First-principles data

At the PBEsol level, the Mn-Pt-Ni compound MnPtNi6 (space group Fm-3m) (+1.5% uniaxial deformation along [001]) shows a V/N of 11 Å³/atom.
According to WC, the potassium lanthanum titanium oxide KLaTi2O6 (space group I-42m) has a calculated bandgap of 2.0 eV.
According to r²SCAN, W has a D(E) averaged from about 0.2 eV below to about 0.2 eV above EF of 0.431 states/eV per atom and an average Fermi velocity of 8.148 10⁵ m/s.
At the PBE level, InMn2AlSn2 (space group P4mm) (spins alternating (100) planes) shows a mass per unit volume of 6.754 g/cm3 and a mean NN distance of 2.765 Å.
According to PBE, CdZn5S5Se (space group P3m1) (-0.8% biaxial strain in the (10-10) plane) has a calculated bandgap of 1.2 eV.
According to PBEsol, B3AlN3As (space group P3m1) has a ΔHf of -0.8 eV per atom.
According to r²SCAN, a sheet of ZrSnS2Se2 has a vacuum work function of 6.2 eV.
At the PBEsol level, the titanium molybdenum nitride TiMoN2 (space group Pmma) shows a V/N of 10 Å³/atom.
According to PBEsol, the indium scandium aluminum oxide In2ScAlO6 (space group P4/mmm) has a frequency of the lowest Γ-point optical mode (negative values denote imaginary frequencies) of -387.1 cm⁻¹.
At the PBEsol level, TiNbGeSi3 (space group C2) (-0.5% uniaxial deformation along [100]) shows a distance from silicon to the furthest atom in its first coordination sphere of 3.279 Å and an average strain perpendicular to the loading direction of 0.080 %.
At the r²SCAN level, HfTiN (space group Pmn21) (+1.6% uniaxial strain along [010]) shows a lattice parameter along the a axis of 3.130 Å, a b lattice parameter of 5.269 Å, a unit-cell parameter c of 5.041 Å, a mass per unit volume of 9.602 g/cm3, a mean NN distance of 2.137 Å and a shortest N–X distance (X in the first shell) of 2.096 Å.
At the HSE06+D3(BJ) level, the cadmium mercury sulfide Cd4HgS5 (space group Imm2) (under biaxial strain of +3% in the (001) plane) (remark: doubtful: it includes the strain energy of another functional's geometry) shows an elastic strain energy of 5.287 meV per atom.
According to LDA, ZrS2 (space group Fm-3m) (remark: doubtful: it includes the strain energy of another functional's geometry) has an energy relative to the P42/nmc phase of 52.86 meV per atom.
At the LDA level, VTiSSe3 (space group P3m1) (remark: doubtful: it includes the strain energy of another functional's geometry) shows a ΔHf of -1.1 eV per atom.
According to r²SCAN, the Au-Cu-Sn compound AuCu5Sn6 (space group P-3m1) (pressure: 8 GPa) has a D(E) averaged from about 0.4 eV below to about 0.4 eV above EF of 0.280 states/eV per atom.
At the SevenNet-l3i5 (machine-learned potential) level, the strontium gallium tantalum oxide Sr2GaTaO6 (space group P4/mcc) shows a V/N of 13 Å³/atom. Measurements on Sr2GaTaO6 (I4/m) find a volume of 12.27 Å³/atom (298 K, diffraction).
According to MS2, the niobium rhenium silicide NbReSi (space group P-62m) has a calculated bandgap of 0.0 eV. Measurements on NbReSi (FeTiSi type (oI36), Ima2) find a band gap of 0 eV (a metal, no gap).
At the revPBE level, Ni2NBr (space group P3m1) shows a D(E) averaged from about 0.2 eV below to about 0.2 eV above EF of 1.033 states/eV per atom.
According to LDA, Ti2NbTa2C5 (space group R3m) (-1.5% biaxial strain in the (0001) plane) has a D(E) averaged from about 0.2 eV below to about 0.2 eV above EF of 0.300 states/eV per atom.
At the r²SCAN level, the barium strontium titanium oxide BaSrTi2O6 (space group Cm) (under biaxial strain of +4.5% in the (001) plane) (remark: without LO-TO splitting) shows an ω_max(Γ) of 749 cm⁻¹.
At the r²SCAN level, a sheet of manganese bromide MnBr2 shows a CBM depth below vacuum of 3.9 eV.
At the rigid-ion Morse (force field) level, Si2GeO6 (space group C222) (-0.8% uniaxial deformation along [100]) shows an elastic strain energy of 0.357 meV per atom and a uniaxial stress (tension positive) of -0.969 GPa.
According to GFN1-xTB (tight binding), W4SSe7 (space group P3m1) (+2.4% biaxial strain in the (0001) plane, other dimensions held) has a hole eff. mass (directional harmonic avg.) of 0.770 m_e, an elastic strain energy of 13.26 meV per atom and an avg. in-plane stress (+ = tension) of 4.573 GPa.
At the r²SCAN level, the titanium nitride TiN (lattice parameters set to ZrN values) shows a second-order elastic constant C44 of 131.8 GPa, a Hill-averaged Poisson ratio of 0.139, a longitudinal sound velocity vl (polycrystalline) of 6.833 km s⁻¹, a transverse elastic wave velocity in the polycrystal of 4.425 km s⁻¹ and a Debye temperature ΘD from the average sound velocity of 630.1 K. In experiments on unstrained TiN (B1, Fm-3m), the Debye temperature is 636 K (calorimetric, computed per mole of metal atoms only, low-temperature specific heat). In experiments on unstrained TiN (cubic, Fm-3m), the Poisson's ratio is 0.19.